Simulation summary

Formula	Space group	System	Functional	Remark	Result	experiment
TiWCN	P3m1	-3% uniaxial strain along [0001]	PET-OMat-S (machine-learned potential)	-	volume 10.1 Å³ per atom	-
hcp iridium	-	-	DFT (PBE)	-	volume 14.6 Å³ per atom	Ir (Fm-3m): volume = 14.15 Å³/atom (diffraction)
WO3	Pm-3m	+2.4% biaxial strain in the (001) plane, other dimensions held	HSE06@PBE	-	theoretical band gap 2.02 eV	WO3 (P21/c): band gap = 2.7 eV (n-type)
α-thallium metal	-	-	PBE+D3(BJ)	-	resistivity times mean free path, ρλ (along c) 8.902 10⁻¹⁶ Ω m²	-
ZrSSe	-	sheet, on the lattice of MoSSe	DFT (PBE)	-	density of states within about 0.2 eV of the Fermi level 0.759 states/eV per atom	-
Ni3Cu3Sn2	Pm, #6	-	MACE-MPA-0 (machine-learned potential)	-	bulk modulus 135 GPa	-
FeZn5Te6	P3m1, #156	-	DFT (PBE)	-	volume 29.3 Å³ per atom	-
LuTaO4 (lutetium tantalate)	P-4m2, #115	at 20 GPa	PET-OMAD-S (machine-learned potential)	doubtful	volume 10.0 Å³ per atom	LuTaO4 (P2/c) at ambient pressure: volume = 11.92 Å³/atom (diffraction)
Al2PSb	R3m	at 8 GPa	DFT (PBEsol)	without LO-TO splitting	top optical phonon 464 cm⁻¹	-
CoSi	Pm-3m	on the lattice of OsSi	DFT (PBEsol)	without LO-TO splitting	top optical phonon 133 cm⁻¹	unstrained CoSi (B20 cubic, P213): highest zone-centre phonon = 423.4 cm⁻¹ (single crystal, 40 K, inelastic neutron scattering)
β-NiZn	Pm-3m, #221	-	AM05	doubtful: the average over energy may be far from the value at the Fermi level itself, and can even change the other way	density of states within about 0.4 eV of the Fermi level 0.504 states/eV per atom	-
ThGa2	P6/mmm, #191	-1.5% biaxial strain in the (0001) plane	DFT (PBEsol)	-	density of states within about 0.2 eV of the Fermi level 0.256 states/eV per atom; mean Fermi velocity 4.918 10⁵ m/s; energy relative to the unstrained cell 5.871 meV/atom; mean in-plane stress, positive in tension -2.970 GPa	-
GeTe2 (germanium ditelluride)	-	sheet	DFT (PBEsol)	-	theoretical band gap 0.00 eV	-
YGaN2	I41/amd, #141	on the lattice of YInN2	MACE-MPA-0+D3(BJ) (machine-learned potential)	-	lowest optical phonon at the zone centre (negative if imaginary) -232.0 cm⁻¹	-
WSe2	-	sheet, +2% biaxial strain in its plane	HSE06@PBE	-	ionization potential 5.32 eV	-
K2MgNiF6	Fm-3m, #225	at 5 GPa	DFT (PBEsol)	-	largest spin moment on one atom 1.708 μB	-
AgNiAsCl	R3m, #160	-0.8% biaxial strain in the (0001) plane	DFT (PBE)	-	lattice constant a 3.395 Å; lattice constant c 22.26 Å; density 6.211 g/cm³; mean distance to the nearest neighbour 2.452 Å; shortest distance from Cl to its first shell of neighbours 2.463 Å; longest distance from Cl to its first shell of neighbours 2.590 Å	-
TiNiSi	F-43m, #216	+1.6% uniaxial strain along [111]	DFT (PBE)	-	lowest optical phonon at the zone centre (negative if imaginary) 282.3 cm⁻¹	-
PtPdSi2	P21/m, #11	-	PET-MAD-S 1.6 (machine-learned potential)	-	volume 15.0 Å³ per atom	-
Hf2Ti5N7	C2/m	C2/m order with 52% unlike pairs	DFT (PBEsol)	-	volume 10.0 Å³ per atom	-
TaIrS4	Pmn21, #31	-0.8% biaxial strain in the (001) plane	PET-MAD-S 1.6+D3(BJ) (machine-learned potential)	-	energy relative to the unstrained cell 0.953 meV/atom; mean in-plane stress, positive in tension -0.792 GPa	-
delta-TiH2	Fm-3m	-	DFT (PBEsol)	-	mean Fermi velocity 1.943 10⁵ m/s	-
HfZrN	Cmmm, #65	on the lattice of HfTiN	DFT (PBE)	-	mean distance to the nearest neighbour 2.129 Å; mean distance from the Zr site to its 3 nearest neighbours 2.115 Å	-
rutile hafnium dioxide	-	-	DFT (PBEsol)	doubtful: it includes the strain energy of another functional's geometry	energy of formation -3.62 eV per atom	HfO2 (P21/c): formation enthalpy = -1145 kJ/mol (298 K, Barin thermochemical tables)